Crystal & Space group & Method & Result & measured \\
\hline
Heusler Pd$_{2}$HfAl & - & RPBE & lattice constant a 6.479 Å & a = 6.376 Å (L2_1 Heusler, polycrystal, powder XRD) \\
MgCr2O4 & Cmcm & B3LYP & lattice constant a 2.868 Å; lattice constant b 9.552 Å; lattice constant c 9.748 Å & a = 2.851, b = 9.489, c = 9.679 Å (powder, X-ray diffraction, on the paper's own axes) \\
BaZnOS & Cmcm, #63 & vdW-DF-cx & lattice constant a 3.927 Å; lattice constant b 12.767 Å; lattice constant c 6.059 Å & a = 3.962, b = 12.854, c = 6.117 Å (240 K, diffraction, on the paper's own axes) \\
sursassite (Mn$_{2}$Al$_{3}$Si$_{3}$O$_{11}$(OH)$_{3}$) & - & BEEF-vdW & lattice constant a 8.765 Å; lattice constant b 5.827 Å; lattice constant c 9.820 Å; cell angle β 109.28 degrees & - \\
Sr2SnS3F2 & Pnma & AM05 & lattice constant a 5.932 Å; lattice constant b 18.893 Å; lattice constant c 5.944 Å & a = 5.936, b = 18.842, c = 5.949 Å (diffraction, on the paper's own axes) \\
K$_{2}$Mn(SO$_{4}$)$_{2}$·2H$_{2}$O & P$\bar{1}$, #2 & r2SCAN0 & lattice constant a 6.519 Å; lattice constant b 7.301 Å; lattice constant c 10.644 Å; cell angle α 72.78 degrees; cell angle β 74.07 degrees; cell angle γ 69.63 degrees & - \\
Pd2Si & P-62m & DFT (r2SCAN) & lattice constant a 6.460 Å; lattice constant c 3.518 Å & a = 6.493 Å (Fe2P type) \\
BIBO (BiB$_{3}$O$_{6}$) & - & r2SCAN0 & lattice constant a 7.045 Å; lattice constant b 5.063 Å; lattice constant c 6.505 Å; cell angle β 105.40 degrees & a = 7.12, b = 4.995, c = 6.508 Å (four-circle X-ray diffraction, on the paper's own axes) \\
rock-salt RbF & - & RPBE & lattice constant a 5.923 Å & a = 5.63 Å (NaCl structure, x-ray diffraction) \\
Fe$_{2}$As & P4/nmm, #129 & RPBE & lattice constant a 3.787 Å; lattice constant c 5.752 Å & a = 3.634, c = 5.985 Å (Cu2Sb type) \\
double perovskite Cs$_{2}$NaFeCl$_{6}$ & Fm$\bar{3}$m, #225 & optB88-vdW & lattice constant a 10.312 Å & a = 10.278 Å (30 K, neutron powder diffraction) \\
HoIr & Pm$\bar{3}$m, #221 & hybrid DFT (HSE06) & lattice constant a 3.385 Å & a = 3.383 Å (CsCl type) \\
dolomite CaMg(CO$_{3}$)$_{2}$ & - & BEEF-vdW & lattice constant a 4.871 Å; lattice constant c 16.342 Å & a = 4.808, c = 16.01 Å (dolomite, hexagonal axes) \\
Th$_{3}$Si$_{2}$ & P4/mbm, #127 & optB88-vdW & lattice constant a 7.868 Å; lattice constant c 4.171 Å & a = 7.84, c = 4.152 Å (x-ray diffraction) \\
orthorhombic GeS2 & Fdd2 & optB88-vdW & lattice constant a 11.892 Å; lattice constant b 22.728 Å; lattice constant c 6.859 Å & a = 11.66, b = 22.34, c = 6.86 Å (diffraction, on the paper's own axes) \\
LaAu & Pnma, #62 & hybrid DFT (HSE06) & lattice constant a 7.477 Å; lattice constant b 5.009 Å; lattice constant c 5.902 Å & a = 7.605 Å (single crystal, 295 K, single-crystal X-ray diffraction, on the paper's own axes) \\
A15 Ti$_{3}$Ir & Pm$\bar{3}$n, #223 & BEEF-vdW & lattice constant a 5.018 Å & a = 5.012 Å (A15) \\
TlCl & Pm$\bar{3}$m, #221 & vdW-DF-cx & lattice constant a 3.785 Å & a = 3.83 Å (CsCl type, 298 K) \\
BaLa$_{2}$In$_{2}$S$_{7}$ & Pbam, #55 & vdW-DF-cx & lattice constant a 11.507 Å; lattice constant b 12.286 Å; lattice constant c 4.055 Å & - \\
TlPbI3 & Cmcm & HSE06+D3 & lattice constant a 4.574 Å; lattice constant b 14.737 Å; lattice constant c 11.684 Å & a = 4.625, b = 14.885, c = 11.857 Å (diffraction, on the paper's own axes) \\
Ba$_{8}$Sn$_{4}$S$_{15}$ & Pca2$_{1}$, #29 & PBE+D3 & lattice constant a 28.593 Å; lattice constant b 8.457 Å; lattice constant c 25.321 Å & - \\
hexagonal Mn$_{5}$Si$_{3}$ & - & DFT (PBEsol) & lattice constant a 6.686 Å; lattice constant c 4.569 Å & a = 6.91, c = 4.81 Å (hexagonal D8_8, 300 K) \\
CoNb$_{2}$O$_{6}$ & Pbcn, #60 & RPBE & lattice constant a 14.362 Å; lattice constant b 5.860 Å; lattice constant c 5.102 Å & a = 14.148, b = 5.712, c = 5.045 Å (diffraction, on the paper's own axes) \\
TlInP$_{2}$Se$_{6}$ & P$\bar{1}$, #2 & LAK & lattice constant a 6.635 Å; lattice constant b 7.918 Å; lattice constant c 12.440 Å; cell angle α 100.79 degrees; cell angle β 93.77 degrees; cell angle γ 112.58 degrees & - \\